Simulation summary

Compound & Symmetry & System & Theory & Remark & Result & lab value \\
\hline
InGaAl2S6 & R3 & - & MACE-MPA-0 (machine-learned potential) & - & lowest Γ-point phonon frequency excluding acoustic modes (imaginary reported as negative) 78.34 1/cm & - \\
Co2CuIn & P3m1 & on the lattice of Co2CuAl & RPBE & - & density of states N(E) averaged over approximately EF ± 0.2 eV 0.739 states/eV per atom; highest spin moment of any atom 1.685 μ_B & - \\
hafnium silicate & P-3m1, No. 164 & under 0.5 GPa & PBEsol & - & me* 0.94 m_e & - \\
Mg2CdZnO4 & C2/m, No. 12 & - & LDA & - & theoretical band gap 0.8 eV & - \\
RuO2 & P42/mnm & at 4.5 GPa & PBE & - & bulk resistivity × MFP, c direction 11.58 10⁻¹⁶ Ω m² & - \\
TiSiN2O & Cc & - & r²SCAN & doubtful & directionally averaged hole effective mass (harmonic mean) 2.491 m_e & - \\
CuAl2 & I4/mmm & - & LDA & doubtful & mean Fermi velocity ⟨vF⟩ 10.38 10⁵ m/s & - \\
hexagonal lanthanum oxide & - & [1-100] axis strained uniaxially by -0.75% & HSE06@PBE & - & theoretical band gap 5.7 eV & unstrained La2O3 (P-3m1): band gap = 5.9 eV \\
ordered Ge0.5Si2.5N4 & Pm, No. 6 & - & PET-OMat-S (machine-learned potential) & - & cell volume per atom 11 A^3/atom & - \\
chalcopyrite copper indium diselenide & I-42d, No. 122 & - & MACE-MPA-0 (machine-learned potential) & - & cell volume per atom 25 A^3/atom & volume = 24.29 Å³/atom (diffraction) \\
MnPTe3 & C2/m & -3% biaxial strain in the (001) plane & rev-vdW-DF2 & - & longest P bond length in the first coordination shell 2.186 Å; ε⊥ (normal to the (001) plane) 3.138 % & - \\
BaPbSn2O6 & P4/mmm & - & SevenNet-0 (machine-learned potential) & - & formation energy -1.8 eV atom⁻¹ & - \\